Computed values

With rev-vdW-DF2, we obtain for BrSbSe (space group P63mc) a V/N of 29.9 Å³ per atom.

Calculations on Ir4CoAl5 (space group P4/mmm) (-1.2% biaxial strain in the (001) plane) with SevenNet-0 (machine-learned potential) yield a V/N of 13.3 Å³ per atom.

Calculations on Sn4S5Te3 (space group P3m1) with rev-vdW-DF2 yield a V/N of 26.1 Å³ per atom.

With OFR2, we obtain for FeV3 (space group Pm-3n) a V/N of 12.2 Å³ per atom.

With PBEsol, we obtain for WC (space group P4/nmm) (+0.75% biaxial strain in the (100) plane) a V/N of 10.4 Å³ per atom. When unstrained WC (P-6m2) is measured, the volume is 10.38 Å³/atom (300 K, diffraction).

Calculations on Ca2Zn5Al2 (space group P4/mmm) with PBEsol yield a V/N of 19.2 Å³ per atom.

With PBEsol, we obtain for LTO CuLa2O4 (+1% equibiaxial strain in (001)) a V/N of 13.4 Å³ per atom. When unstrained CuLa2O4 (Cmce) is measured, the volume is 13.63 Å³/atom (diffraction).

With HSE06, we obtain for Ga2NY6 (space group Fm-3m) a V/N of 24.0 Å³ per atom.

With PBEsol, we obtain for MgAl10O16 (space group R3m) (-1.6% uniaxial strain along [1-100]) a V/N of 9.3 Å³ per atom.

Calculations on Mn2Se4Sn (space group I-42m) with LDA yield a V/N of 23.6 Å³ per atom.

Calculations on Au2F5Pd (space group C2/m) with rev-vdW-DF2 yield a V/N of 16.0 Å³ per atom.

With PET-OMat-S (machine-learned potential), we obtain for LaOs4As12 (space group Im-3) (-1.6% uniaxial strain along [111]) a V/N of 18.8 Å³ per atom.

Calculations on Al5Cr2V2 (space group Immm) with PBEsol yield a V/N of 13.8 Å³ per atom.

With HSE06, we obtain for H6Li2Pt (space group Fm-3m) (+2% strain applied along the [110] axis) a V/N of 8.3 Å³ per atom.

With r²SCAN, we obtain for Bi3H4MnNS6 (space group R3) a V/N of 20.0 Å³ per atom.

Calculations on Ru3Rh (space group Pmm2) with PBEsol yield a V/N of 13.4 Å³ per atom.

With PBEsol, we obtain for C3Ru2Ta2 (space group C2/m) a V/N of 11.6 Å³ per atom.

Calculations on Ga2Mn2Si (space group P-3m1) (-1% equibiaxial strain in (0001)) with PBEsol yield a V/N of 13.6 Å³ per atom.

Calculations on FeCoB2 (space group P1) with PET-OMat-S (machine-learned potential) yield a V/N of 7.9 Å³ per atom.

Calculations on AgCu3Pt2 (space group P4/mmm) with r²SCAN yield a V/N of 13.7 Å³ per atom.

With LAK, we obtain for Al5AsIn2P6 (space group R3m) a V/N of 22.8 Å³ per atom.

Calculations on O4SnTi (space group I-4m2) with LDA yield a V/N of 12.6 Å³ per atom.

With PET-OMAD-S+D3(BJ) (machine-learned potential), we obtain for alpha-O5V2 a V/N of 12.1 Å³ per atom. As measured, it has a volume of 12.65 Å³/atom (diffraction).

With PBEsol, we obtain for BaBiBrCa (space group R-3m) (-1.5% strain applied along the [1-100] axis) a V/N of 38.0 Å³ per atom.

With r²SCAN, we obtain for Mg5Sc3 (space group I4/mmm) a V/N of 22.9 Å³ per atom.

With SevenNet-l3i5 (machine-learned potential), we obtain for Ba3O7Ti2 (space group Imm2) a V/N of 14.9 Å³ per atom.

Calculations on Cl6NS2Sb (space group Immm) (under 8 GPa) with r2SCAN+D3(BJ) yield a V/N of 20.0 Å³ per atom. When Cl6NS2Sb (Immm) at ambient pressure is measured, the volume is 26.22 Å³/atom (diffraction).

With rVV10, we obtain for Mo3NbS8 (space group Imm2) a V/N of 18.8 Å³ per atom.

With r2SCAN+rVV10, we obtain for AlGa4Ir (space group I4/mcm) (-2.4% equibiaxial strain in (001)) a V/N of 15.9 Å³ per atom.

With LDA, we obtain for Cr2GeNi (space group P4/mmm) a V/N of 11.2 Å³ per atom.

Calculations on Pr2CoCrO6 (space group R-3) with HSE06 yield a V/N of 11.0 Å³ per atom.

With PBEsol, we obtain for Hf3O (space group R32) (remark: doubtful) a V/N of 16.6 Å³ per atom.